Simulation summary

In the lab, TiPt8 (I4/mmm) shows a volume of 14.96 Å³/atom (diffraction). Within r2SCAN, TiPt₈ (space group #139) is found to have a volume of 15 Å³ per atom.

Within r2SCAN, ScInTeSe (space group #160) is found to have a volume of 28 Å³ per atom.